Calculated properties

At the rev-vdW-DF2 level, Sn<sub>3</sub>PtSe<sub>8</sub> (C2/m, No. 12) (+0.5% (001) biaxial strain) shows an average electron effective mass of 0.35 m_0.
According to SevenNet-0 (machine-learned potential), ordered Ta<sub>0.8</sub>Nb<sub>0.2</sub>C (R-3m, No. 166) has a bulk modulus B<sub>0</sub> of 309 GPa.
At the PET-OMat-S (machine-learned potential) level, Sr<sub>2</sub>Zr<sub>2</sub>Se<sub>3</sub>Te<sub>3</sub> (Amm2, No. 38) (remark: without LO-TO splitting) shows an ω<sub>max</sub>(Γ) of 258 cm-1.
At the PBEsol level, TiSi (Cmmm, No. 65) (+4.5% (010) biaxial strain, out-of-plane dimension fixed) (remark: without LO-TO splitting) shows an ω<sub>max</sub>(Γ) of 295 cm-1.
According to PBEsol, Ga<sub>3</sub>As<sub>2</sub>Sb (Imm2, No. 44) (-0.75% (001) biaxial strain) has a first-shell Ga bond distance (max.) of 2.630 Å and a relative change in the (001) interplanar spacing of 0.675 %.
According to PBE, Fe<sub>2</sub>CoPd (P4/mmm, No. 123) (-1.5% (001) biaxial strain) has a relative change in the (001) interplanar spacing of 1.922 %.
According to PBEsol, zircon-type ScPO4 (I41/amd) has a static ε<sub>r</sub> of 11.
At the PBEsol level, FeCu (R-3m, No. 166) shows a magnetic moment of 1.2 μB per atom. In experiments on FeCu (alloy, Fm-3m), the saturation moment per atom is 1.162 μB (0 K, saturation magnetization).
At the r2SCAN level, NbHf3O8 (P2/m) (+3% uniaxial strain along [010], other dimensions held) shows a strain-induced change in total energy of 15.00 meV per atom and a uniaxial tensile stress (negative in compression) of 12.95 GPa.
At the PBE level, NbWMo (P3m1) (at 4 GPa) shows an electronic density of states near the Fermi level (within about 0.2 eV) of 0.484 states/eV per atom and an average v<sub>F</sub> of 7.933 10⁵ m/s.
At the PBE level, B2 NiGa (Pm-3m) (remark: without LO-TO splitting) shows an ω<sub>max</sub>(Γ) of 199 cm-1.
At the MACE-MPA-0+D3(BJ) (machine-learned potential) level, InGa5PAs5 (Cm) (remark: without LO-TO splitting) shows an ω<sub>max</sub>(Γ) of 342 cm-1.
According to PBEsol, ordered NiGe<sub>0.5</sub>Si<sub>0.5</sub> (P2<sub>1</sub>, No. 4) (+2.4% (001) biaxial strain) has a volume per atom of 12 Å^3/atom.
According to PBE, In5AlN6 (P3m1) (+1.5% biaxial strain in the (0001) plane) has a relative change in the (0001) interplanar spacing of -1.041 %.
At the PET-OMAD-S+D3(BJ) (machine-learned potential) level, Cd<sub>7</sub>S<sub>4</sub>Se<sub>3</sub> (R3m, No. 160) shows a G<sub>Hill</sub> of 14.54 GPa, an aggregate Young's modulus Y (VRH) of 40.40 GPa, an elastic stiffness coefficient c<sub>11</sub> of 86.06 GPa, an elastic stiffness coefficient c<sub>12</sub> of 51.02 GPa, an elastic stiffness coefficient c<sub>13</sub> of 45.88 GPa and an elastic stiffness coefficient c<sub>33</sub> of 91.53 GPa.
According to PBE+U, CrPS<sub>4</sub> (C2/m, No. 12) (FM) has a magnetic moment of 0.5 μB per atom.